First-principles data

When rhombohedral C5N4 (space group R3c, no. 161) is calculated with r²SCAN+rVV10, the density is 1.55 g/cm³, the energy above competing phases is 760 meV/atom and the cohesive energy is 5.68 eV/atom. When trigonal SnZnCdSb2Te (space group P3m1, no. 156) (temperature: 300, doping: 20) is calculated with scattering in proportion to the density of states in r²SCAN, the Seebeck coefficient with 10²⁰ electrons per cm³ at 300 K, with scattering in proportion to the density of states is -44 μV/K and the Seebeck coefficient with 10²⁰ holes per cm³ at 300 K, with scattering in proportion to the density of states is -46 μV/K. When monoclinic BeB2O4 (space group Pc, no. 7) is calculated with G0W0 with the Bethe-Salpeter equation (from r²SCAN) (remark: estimated for the indirect exciton, with the direct one at 10.88 eV), the computed optical gap by G0W0 and the Bethe-Salpeter equation is 10.77 eV. When orthorhombic niobium arsenide (NbAs) (space group Pnma, no. 62) is calculated with r2SCAN meta-GGA, the volume is 18.1 Å³ per atom. As measured, NbAs (I41md) has a volume of 17.39 Å³/atom (diffraction). When PdVSe4 (space group P-3m1) is calculated with r2SCAN meta-GGA, the density is 6.11 g/cm³, the energy above competing phases is 43 meV/atom, the cohesive energy is 3.69 eV/atom and the states at Fermi level is 0.30 per eV per atom. When rhombohedral GaCoSe3 (space group R-3m, no. 166) is calculated with r²SCAN+rVV10, the density is 6.33 g/cm³, the energy above competing phases is 144 meV/atom, the cohesive energy is 3.61 eV/atom and the states at Fermi level is 0.22 per eV per atom. We ran r²SCAN+rVV10 on SrGaS3 (space group Pbca) and found that its formation energy is -1.45 eV per atom. When Si2CO2 (space group Cmc21) is calculated with r²SCAN+rVV10, the formation energy is -1.80 eV per atom.